Q: What does B3LYP give for a neutral Ge vacancy defect (VGe) (site 4 of 8) in monoclinic Ge$_8$S$_3$Se$_4$Te (Pm, No. 6) (32-atom simulation cell) (remark: doubtful)?
A: The calculated widest gap near the Fermi level is 0.994 eV.

Task: estimate the r²SCAN result for S replacing O (SO) (site 3 of 3) in orthorhombic Cs$_3$ReO$_5$ (Cmcm, No. 63) (1 out of 20).
Answer: calculated widest gap near the Fermi level 2.208 eV and calculated gap between filled and empty levels 2.208 eV

Q: What does N12 give for Cl substituting for S in MgHgS2 (I-42d) (1 in 16)?
A: The calculated widest gap near the Fermi level is 1.491 eV and the calculated gap between filled and empty levels is 0.000 eV.

Q: What does HSE06+D3 give for Br substituting for I in H4NI (P4/nmm) (1 in 8)?
A: The calculated widest gap near the Fermi level is 4.788 eV and the calculated gap between filled and empty levels is 4.788 eV.

Q: What does HSE06+D3(BJ) give for trigonal Hf$_2$TiS$_2$Se$_4$ (P3m1, No. 156)?
A: The calculated widest gap near the Fermi level is 0.496 eV and the calculated gap between filled and empty levels is 0.496 eV.

Q: What does evGW0@r²SCAN give for Te substituting for Se (site 3 of 3) in Sr4SSe3 (P2/c) (1 in 12)?
A: The calculated widest gap near the Fermi level is 3.620 eV and the calculated gap between filled and empty levels is 3.620 eV.

Task: estimate the sX-LDA result for orthorhombic ordered Mg$_{0.5}$Cd$_{0.5}$Te (Pmn2$_1$, No. 31).
Answer: calculated widest gap near the Fermi level 1.873 eV and calculated gap between filled and empty levels 1.873 eV

Task: estimate the r²SCAN+rVV10 result for Bi replacing Se (BiSe) (3-fold site) in orthorhombic Sr$_2$GeSe$_4$ (Ama2, No. 40) (1 out of 16).
Answer: calculated widest gap near the Fermi level 0.586 eV and calculated gap between filled and empty levels 0.586 eV
As measured, undoped Sr2GeSe4 (Ama2) has a band gap of 2.0 eV (optical).

Q: What does HSE give for zinc-blende boron arsenide?
A: The calculated widest gap near the Fermi level is 1.859 eV and the calculated gap between filled and empty levels is 1.859 eV.
In the lab, BAs (F-43m) shows a band gap of 1.8 eV (approximate value).

Task: estimate the HISS result for Cs substituting for K in KAuS3 (C2/c) (1 in 6).
Answer: calculated widest gap near the Fermi level 3.284 eV and calculated gap between filled and empty levels 3.284 eV

Task: estimate the r²SCAN result for Ti replacing Hf (TiHf) in orthorhombic CuBiHfS$_4$ (Imma, No. 74) (1 out of 4).
Answer: calculated widest gap near the Fermi level 0.279 eV and calculated gap between filled and empty levels 0.279 eV

Task: estimate the HSE result for S replacing As (SAs) in orthorhombic K$_2$SiAs$_2$ (Ibam, No. 72) (1 out of 12).
Answer: calculated widest gap near the Fermi level 1.667 eV and calculated gap between filled and empty levels 0.000 eV

Q: What does PBE0 give for tetragonal Ta$_2$VO$_6$ (P4$_2$/mnm, No. 136) (remark: not the ground state)?
A: The calculated widest gap near the Fermi level is 2.061 eV, the calculated gap between filled and empty levels is 2.061 eV and the largest spin moment on one atom is 2.307 μB.

Task: estimate the rVV10 result for Ge substituting for C in AgNCO (P21/m) (12.5% Ge) (remark: doubtful: the cells may differ in a second way, such as a distortion that only some of them made, so their differences needn't come from the stated change).
Answer: calculated widest gap near the Fermi level 1.655 eV and calculated gap between filled and empty levels 1.655 eV

Task: estimate the HSE result for monoclinic ordered Ge$_{0.2}$Si$_{0.8}$C (C2, No. 5).
Answer: calculated widest gap near the Fermi level 1.535 eV and calculated gap between filled and empty levels 1.535 eV

Q: What does HSE give for Pb replacing Ra (PbRa) in cubic RaPo (Fm$\bar{3}$m, No. 225) (1 out of 16)?
A: The calculated widest gap near the Fermi level is 2.377 eV and the calculated gap between filled and empty levels is 2.377 eV.

Q: What does r²SCAN+D3(BJ) give for monoclinic Y$_4$Sc$_3$InN$_8$ (P2/m, No. 10)?
A: The calculated widest gap near the Fermi level is 0.794 eV and the calculated gap between filled and empty levels is 0.794 eV.

Q: What does DD-r²SCANH give for Zn replacing Cu (ZnCu) in 2H-YCuO$_2$ (P6$_3$/mmc, No. 194) (1 out of 8)?
A: The calculated widest gap near the Fermi level is 2.243 eV, the net spin moment of the cell is 1 μB and the largest spin moment on one atom is 0.185 μB.
When undoped YCuO2 (phase not stated) is measured, the optical gap is 3.5 eV.

Q: What does optB86b-vdW give for monoclinic Cs$_6$Cd$_6$SCl$_{11}$Br$_6$ (C2/m, No. 12) (remark: doubtful)?
A: The calculated widest gap near the Fermi level is 0.482 eV.

Task: estimate the GGA-PBEsol result for a neutral Li interstitial in FrAsTeO6 (P312) (27-atom cell) (remark: doubtful: the cell isn't fully relaxed).
Answer: calculated widest gap near the Fermi level 2.510 eV and calculated gap between filled and empty levels 0.000 eV

Task: estimate the HSE result for Ta replacing vanadium ($\mathrm{Ta_{V}}$) (site 1 of 2) in rhombohedral HfV$_2$MoO$_6$ (R3, No. 146) (1 out of 8) (remark: doubtful).
Answer: calculated widest gap near the Fermi level 0.805 eV, calculated gap between filled and empty levels 0.805 eV, net spin moment of the cell 8 μB and largest spin moment on one atom 2.495 μB

Task: estimate the HSE result for Sb replacing Ge (SbGe) in monoclinic SrZrGe$_2$O$_7$ (C2, No. 5) (1 out of 6).
Answer: calculated widest gap near the Fermi level 2.276 eV, calculated gap between filled and empty levels 1.715 eV, net spin moment of the cell 1 μB and largest spin moment on one atom 0.189 μB

Q: What does GW (G0W0@HSE06) give for orthorhombic SnGe$_2$Si$_3$N$_8$ (Imm2, No. 44)?
A: The calculated widest gap near the Fermi level is 3.858 eV and the calculated gap between filled and empty levels is 3.858 eV.

Task: estimate the vdW-DF3-opt2 result for In replacing Hg (InHg) in orthorhombic CsLiHgSe$_2$ (Cmme, No. 67) (1 out of 6).
Answer: calculated widest gap near the Fermi level 1.249 eV and calculated gap between filled and empty levels 0.000 eV

Q: What does r²SCAN0 give for orthorhombic HHgOF (P2$_1$2$_1$2$_1$, No. 19)?
A: The calculated widest gap near the Fermi level is 3.729 eV and the calculated gap between filled and empty levels is 3.729 eV.

Task: estimate the DD-r²SCANH result for a neutral S vacancy (site 1 of 5) in Pb3Cd3S5Se (P1) (24-atom cell).
Answer: calculated widest gap near the Fermi level 0.715 eV and calculated gap between filled and empty levels 0.593 eV

Q: What does HSE give for a neutral N vacancy defect (VN) (site 2 of 2) in rhombohedral Ga$_3$N$_2$P (R3, No. 146) (24-atom simulation cell)?
A: The calculated widest gap near the Fermi level is 1.076 eV and the calculated gap between filled and empty levels is 0.000 eV.

Task: estimate the HSE result for monoclinic Ti$_2$VO$_5$ (C2/c, No. 15).
Answer: calculated widest gap near the Fermi level 0.376 eV, calculated gap between filled and empty levels 0.376 eV and largest spin moment on one atom 2.117 μB

Task: estimate the r²SCANh result for monoclinic In$_5$GaN$_6$ (P2, No. 3).
Answer: calculated widest gap near the Fermi level 0.720 eV and calculated gap between filled and empty levels 0.720 eV

Task: estimate the HSE result for Al replacing Mg (AlMg) in orthorhombic MgZn$_2$O$_3$ (C222$_1$, No. 20) (1 out of 8).
Answer: calculated widest gap near the Fermi level 3.033 eV and calculated gap between filled and empty levels 0.000 eV
Experiment gives MgZn2O3 (alloy, P63mc) a band gap of 3.99 eV (film, optical transmission).

Q: What does r²SCAN+rVV10 give for Ti substituting for Cu in chalcopyrite CuInS2 (I-42d) (10% Ti) (remark: doubtful: the moment doesn't fit the electron count, so bands are partly filled on this k-mesh)?
A: The calculated widest gap near the Fermi level is 0.326 eV and the calculated gap between filled and empty levels is 0.000 eV.
Experiment gives undoped CuInS2 (chalcopyrite, I-42d) a band gap of 1.5 eV (298 K).

Q: What does HSE give for Sn substituting for P (4-fold site) in Sr2Zn2P3 (P-1) (1 in 12)?
A: The calculated widest gap near the Fermi level is 0.507 eV and the calculated gap between filled and empty levels is 0.000 eV.